Computed values

When ordered Hg0.5Zn0.5Te [I-42d] is calculated with HSE06 hybrid DFT, the volume is 32 Å³/atom. When ordered InP0.875As0.125 [R3m] is calculated with DFT (PBEsol) (remark: doubtful: the gap is so narrow that the bands may be inverted), the me* is 0.03 m_e. When Ta2Pd [P4/nmm] is calculated with HSE06 hybrid DFT, the calculated E_gap is 0.0 eV. We ran HSE06 hybrid DFT on Pb4SSeTe2 [Pmm2] and found that its ΔHf is -0.5 eV/atom. When Ag3VS2Te2 [Cmm2] is calculated with PET-MAD-S 1.6 (machine-learned potential) (remark: without LO-TO splitting), the highest-frequency Γ mode without LO–TO splitting is 418 cm-1. We ran optB88-vdW+U on CaZnO2 [P4/mmm] and found that its calculated E_gap is 0.0 eV. When In2GaN3 [I-4m2] is calculated with DFT-LDA, the volume is 14 Å³/atom. We ran r²SCAN-L on InAl4BiSb4 [Cm] and found that its reciprocal of the direction-averaged inverse hole effective mass is 0.151 m_e. We ran WC on beryllium monoxide [F-43m] (under 4 GPa) and found that its volume is 7 Å³/atom. Experimentally, BeO (P63mc) at ambient pressure has a volume of 6.90 Å³/atom (diffraction). When Ti4PtS5Se5 [P3m1] is calculated with rVV10, the density of states within about 0.4 eV of the Fermi energy is 0.368 states/eV per atom, the GH is 24.06 GPa, the polycrystalline Young's modulus (Hill) is 60.22 GPa, the second-order elastic constant C11 is 122.1 GPa, the second-order elastic constant C12 is 32.32 GPa and the second-order elastic constant C13 is 18.31 GPa. When TaMnIrRh [Pmmm] is calculated with PET-OMat-S (machine-learned potential), the volume is 15 Å³/atom. We ran DFT-LDA on ScZrSi2As2 [P4mm] and found that its min. optical phonon freq. at Γ (imag. as negative) is 85.06 cm-1. When Ge3S2Se4 [P-3m1] is calculated with r²SCAN+D3(BJ), the ρ is 5.055 g cm⁻³, the mean NN distance is 2.495 Å, the cell parameter a is 3.533 Å, the c-axis length is 18.16 Å and the average of the 6 shortest interatomic distances from the Ge site is 2.505 Å. When Ni4HgSb [C2/m] is calculated with MACE-MPA-0 (machine-learned potential), the ΔHf is 0.1 eV/atom. We ran mBEEF on TaCoNi [Imma] and found that its ΔHf is -0.2 eV/atom. When PtAg5 [P-6m2] is calculated with r2SCAN meta-GGA, the density of states within about 0.2 eV of the Fermi energy is 0.310 states/eV per atom, the free-carrier plasma energy averaged over all directions is 7.746 eV, the ab-plane unscreened plasma frequency is 8.498 eV, the Drude plasma frequency for light polarized along c is 5.963 eV, the direction-averaged ρλ is 9.377 10⁻¹⁶ Ω m² and the ρ0λ within the basal plane is 7.709 10⁻¹⁶ Ω m². When SrAg5 [P6/mmm] ((11-20) plane strained biaxially by -3%) is calculated with DFT-LDA, the density of states within about 0.2 eV of the Fermi energy is 0.401 states/eV per atom. We ran DFT (PBEsol) on Hf8CoRhZn2 [I4/mmm] and found that its mixing energy relative to Hf4RhZn and Hf4CoZn in the P4/mmm structure is 6.715 meV per atom, its Poisson's ratio from the Hill-averaged bulk and shear moduli is 0.308, its polycrystalline longitudinal sound velocity is 4.041 km s⁻¹, its shear sound speed (polycrystalline) is 2.130 km s⁻¹ and its θD^el is 268.9 K. We ran PET-OMat-S (machine-learned potential) on ScSeH [P-6m2] and found that its ΔHf is -1.2 eV/atom. We ran r2SCAN meta-GGA on InAl2P3 [I-4m2] (at 6 GPa) (remark: without LO-TO splitting) and found that its highest-frequency Γ mode without LO–TO splitting is 467 cm-1. When KRbSnCl6 [P3m1] is calculated with DFT-LDA (remark: doubtful: it includes the strain energy of another functional's geometry), the mixing energy relative to Rb2SnCl6 and K2SnCl6 in the P-3m1 structure is -0.590 meV per atom. We ran PET-MAD-S 1.6 (machine-learned potential) on NiAs-type niobium(II) sulfide and found that its min. optical phonon freq. at Γ (imag. as negative) is 140.5 cm-1. When Ruddlesden-Popper Rb3Cd2Cl7 is calculated with HSE06 hybrid DFT, the volume is 31 Å³/atom. We ran PET-OMat-S (machine-learned potential) on Hf2CS [R3m] (remark: without LO-TO splitting) and found that its highest-frequency Γ mode without LO–TO splitting is 599 cm-1.